At the GGA-PBEsol level, Zr2B2N in R-3m shows a room-temperature resistivity of 11.9 μΩ-cm.

According to r²SCAN, cubic lithium nickel beryllium silicide LiNiBeSi in No. 216 has a room-temperature resistivity of 8.2 μΩ-cm.

According to r²SCAN, half-Heusler MgPtSb in F-43m has a room-temperature resistivity of 11.7 μΩ-cm.

At the r²SCAN level, rhombohedral strontium platinum silicide SrPt2Si in No. 166 shows a room-temperature resistivity of 15.7 μΩ-cm.

At the r²SCAN level, rhombohedral strontium palladium germanide SrPd2Ge in No. 166 shows a room-temperature resistivity of 14.5 μΩ-cm.

At the GGA-PBEsol level, tetragonal iron cobalt aluminum silicide Fe5Co5Al6Si4 in No. 82 shows a room-temperature resistivity of 3.2 μΩ-cm.

According to GGA-PBEsol, LiTi3N4 in Pm-3m has a room-temperature resistivity of 20.0 μΩ-cm.

According to r²SCAN, tetragonal zirconium boride ZrB2 in No. 141 has a room-temperature resistivity of 6.2 μΩ-cm. As measured, ZrB2 (AlB2 type, P6/mmm) has a resistivity of 9.2 μΩ cm (293 K).

At the r²SCAN level, cubic Na2Au intermetallic in No. 225 shows a room-temperature resistivity of 44.2 μΩ-cm.

According to r²SCAN, tetragonal ScZrZnGa3Al10 in No. 99 has a room-temperature resistivity of 12.0 μΩ-cm.

According to r²SCAN, full-Heusler ScPd2Sn has a room-temperature resistivity of 47.5 μΩ-cm. Measurements on ScPd2Sn (Fm-3m) find a resistivity of 86.38 μΩ cm (polycrystal, 300 K, ac van der Pauw four-probe).

According to r²SCAN, monoclinic Ag3Au3In intermetallic in No. 8 has a room-temperature resistivity of 6.2 μΩ-cm.

At the r²SCAN level, monoclinic magnesium hafnium nitride MgHf5N6 in No. 12 shows a room-temperature resistivity of 22.1 μΩ-cm.

At the r²SCAN level, rhombohedral terbium nickel aluminum germanide TbNiAl4Ge2 in No. 166 shows a room-temperature resistivity of 15.4 μΩ-cm.

According to r²SCAN, orthorhombic Tb2GeH3 in No. 63 has a room-temperature resistivity of 36.1 μΩ-cm.

At the r²SCAN level, rhombohedral Na2Li2Zn15 intermetallic in No. 166 shows a room-temperature resistivity of 18.3 μΩ-cm.

At the r²SCAN level, rhombohedral platinum boride Pt3B2 in No. 167 shows a room-temperature resistivity of 10.0 μΩ-cm.

According to r²SCAN, CaF2-type PtGa2 has a room-temperature resistivity of 10.9 μΩ-cm. As measured, it has a resistivity of 19.05 μΩ cm (single crystal, 293 K, four-probe).

At the r²SCAN level, tetragonal sodium barium oxide Na2BaO in No. 129 shows a room-temperature resistivity of 10.1 μΩ-cm.

At the r²SCAN level, tetragonal ScTiNi2 intermetallic in No. 123 shows a room-temperature resistivity of 36.7 μΩ-cm.

At the r²SCAN level, orthorhombic platinum mercury antimonide Pt2HgSb in No. 57 shows a room-temperature resistivity of 17.0 μΩ-cm.

At the r²SCAN level, cubic GaSn7 intermetallic in No. 215 shows a room-temperature resistivity of 28.0 μΩ-cm.

At the r²SCAN level, Hf3Ti2SnB8 in P-6m2 shows a room-temperature resistivity of 10.4 μΩ-cm.

According to r²SCAN, hexagonal AgZn3 intermetallic in No. 187 has a room-temperature resistivity of 6.4 μΩ-cm.

According to r²SCAN, hexagonal vanadium cobalt beryllium boride V3CoBe3B2 in No. 189 has a room-temperature resistivity of 65.0 μΩ-cm.

According to r²SCAN, Li4B3C5 in Cmm2 has a room-temperature resistivity of 8.2 μΩ-cm.

At the r²SCAN level, hexagonal sodium carbide NaC6 in No. 191 shows a room-temperature resistivity of 9.2 μΩ-cm.

At the GGA-PBEsol level, orthorhombic scandium titanium vanadium boride ScTi2VB8 in No. 69 shows a room-temperature resistivity of 9.2 μΩ-cm.

According to r²SCAN, tetragonal zirconium niobium carbide ZrNb2C3 in No. 139 has a room-temperature resistivity of 31.1 μΩ-cm.

According to r²SCAN, monoclinic Zr6C5N in No. 12 has a room-temperature resistivity of 16.2 μΩ-cm.

At the GGA-PBEsol level, cubic ScZr3Ru4 intermetallic in No. 229 shows a room-temperature resistivity of 4.2 μΩ-cm.

At the r²SCAN level, orthorhombic LaNiGa2 intermetallic in No. 63 shows a room-temperature resistivity of 66.1 μΩ-cm.